DFT results

We ran WC on AlCoCu (space group Imma) (12 GPa) and found that its total magnetic moment per atom is 0.26 Bohr magnetons per atom.
When HfTiC2 (space group P4/mmm) is calculated with PET-OMat-S (machine-learned potential), the elastic stiffness constant C<sub>44</sub> is 145.6 GPa, the Voigt-Reuss-Hill Poisson ratio ν<sub>VRH</sub> is 0.221, the longitudinal wave velocity of the polycrystalline aggregate is 7.014 km s⁻¹, the transverse sound velocity v<sub>t</sub> of the polycrystalline aggregate is 4.198 km s⁻¹ and the Debye temperature from elastic constants is 613.3 K.
When Ir7GeSi (space group P3m1) is calculated with GGA-PBE, the formation energy from the elements is 0.07 eV per atom.
We ran PET-OMat-S (machine-learned potential) on Al<sub>2</sub>CoRh (space group P4/mmm) and found that its elastic stiffness constant C<sub>44</sub> is 120.4 GPa, its Voigt-Reuss-Hill Poisson ratio ν<sub>VRH</sub> is 0.292, its longitudinal wave velocity of the polycrystalline aggregate is 6.454 km s⁻¹, its transverse sound velocity v<sub>t</sub> of the polycrystalline aggregate is 3.499 km s⁻¹ and its Debye temperature from elastic constants is 498.9 K.
We ran GGA-PBE on SeTeTi (space group P-6m2) (ε<sub>biax</sub> = +3% in the (0001) plane) and found that its density of states N(E) averaged over approximately E<sub>F</sub> ± 0.2 eV is 0.564 states/eV per atom.
We ran GGA-PBE on BaHf<sub>2</sub>O<sub>6</sub>Sr (space group P4/mmm) (under uniaxial strain of +2% in the [110] direction, other dimensions fixed) and found that its energy difference ΔE with respect to the unstrained lattice is 4.794 meV per atom and its uniaxial stress (+ tensile, − compressive) is 5.426 GPa.
Experiment gives AlSb (F-43m) a volume of 28.86 Å³/atom (diffraction). We ran PET-MAD-S 1.6 (machine-learned potential) on AlSb (space group F-43m) and found that its average volume per atom is 29.6 Å^3/atom.
When tetragonal yttrium oxide chloride is calculated with GW (G0W0 from PBE), the theoretical bandgap energy is 6.68 eV.